Computed values

Calculations on AlGaSrS4 (space group P4/nbm, #125) with DFT-PBEsol (remark: without LO-TO splitting) yield a maximum zone-center phonon frequency (no LO-TO splitting) of 479 1/cm.
Calculations on TlVN2 (space group Fd-3m) with DFT (LDA) yield an average electron effective mass of 0.21 m0.
With DFT (r2SCAN), we obtain for Ga3ZnNi4La2 (space group P-4m2, #115) (+1.2% uniaxial strain along [110]) a calculated bandgap energy of 0.00 eV.
With HSE06+BSE, we obtain for C10H6Ga2F4N4 (space group C2/m) a ground-state direct-exciton binding energy of 1.504 eV, a lowest optically allowed excitonic transition energy of 3.582 eV and a refractive index at 589 nm including excitonic effects of 1.762.
With hybrid DFT (HSE06), we obtain for RhCrMo2N (space group P4/mmm, #123) (remark: doubtful: it includes the strain energy of another functional's geometry) a heat of formation of -0.16 eV atom⁻¹.
With DFT (r2SCAN), we obtain for rutile VO2 (space group P42/mnm, #136) a volume per atom of 9.8 Å3/atom. Measurements on VO2 (P42/mnm) find a volume of 9.77 Å³/atom (diffraction).
With SevenNet-l3i5 (machine-learned potential), we obtain for WMoSi4 (space group P4/nmm, #129) (+2% biaxial strain in the (001) plane) a volume per atom of 14.1 Å3/atom.
With DFT (r2SCAN), we obtain for CuPtRh6 (space group C2/m, #12) a volume per atom of 13.7 Å3/atom.